Calculated properties

Within GW (G0W0@PBE), the indium aluminum oxide InAl3O6 (Pm) is found to have a calculated band gap of 4.40 eV.
the Ni-Al compound Ni2Al5 (I4/mmm) (+2.4% uniaxial strain along [110]) was studied in DFT (PBE) (remark: doubtful), where its energy relative to the unstrained cell equals 3.346 meV/atom.
TaMoSe4 (P-6m2) (-2.25% biaxial strain in the (0001) plane, other dimensions held) was studied in PBE+D3(BJ), where its mean distance to the nearest neighbour equals 2.546 Å, its shortest distance from Ta to its first shell of neighbours equals 2.566 Å and its longest distance from Ta to its first shell of neighbours equals 2.566 Å.
Within PBE+U, LaCrO3 (lanthanum chromite) (Pnma) is found to have a volume of 12.3 Å³ per atom. Experiment gives it a volume of 11.77 Å³/atom (diffraction).
Within DFT (PBEsol), the scandium indium yttrium nitride ScIn2YN4 (P3m1) is found to have a mean electron mass of 0.15 electron masses.
Within PBE+D3, a sheet of SbInSe2Te (+1% biaxial strain in its plane) is found to have an energy relative to the unstrained cell of 1.613 meV/atom and a mean in-plane stress, positive in tension of 0.850 N/m.
CsPbI3 (cesium lead triiodide) (I4/mcm) (+2.4% uniaxial strain along [100]) was studied in PBE+D3, where its hole mass (harmonic mean over directions) equals 0.198 m_e.
Within r2SCAN meta-GGA, cubic calcium fluoride (-1% biaxial strain in the (111) plane) is found to have a lowest optical phonon at the zone centre (negative if imaginary) of 255.7 cm⁻¹ and a mean electronic relative permittivity of 2.199. When unstrained CaF2 (fluorite, Fm-3m) is measured, the electronic permittivity is 2.06 (at optical frequencies).
Within DFT (PBEsol), Cs2NaInI6 (P4/mmm) (at 1 GPa) is found to have a lattice constant a of 5.903 Å, a lattice constant c of 11.71 Å, a density of 4.743 g/cm³, a mean distance to the nearest neighbour of 3.091 Å, a shortest distance from In to its first shell of neighbours of 2.769 Å and a longest distance from In to its first shell of neighbours of 2.951 Å.
Within DFT (PBE), Pb2SbBr (P3m1) (-0.75% biaxial strain in the (0001) plane) is found to have a volume of 39.3 Å³ per atom.
the Au-Cu-Sn compound AuCu9Sn2 (P3m1) was studied in AM05 (remark: doubtful: it includes the strain energy of another functional's geometry), where its energy of formation equals 0.32 eV per atom.
Within Tersoff (force field), SiO2 (silica) (Pna2_1) (-3% uniaxial strain along [001]) is found to have a volume of 15.6 Å³ per atom. Experimentally, unstrained SiO2 (P3121) has a volume of 12.62 Å³/atom (diffraction).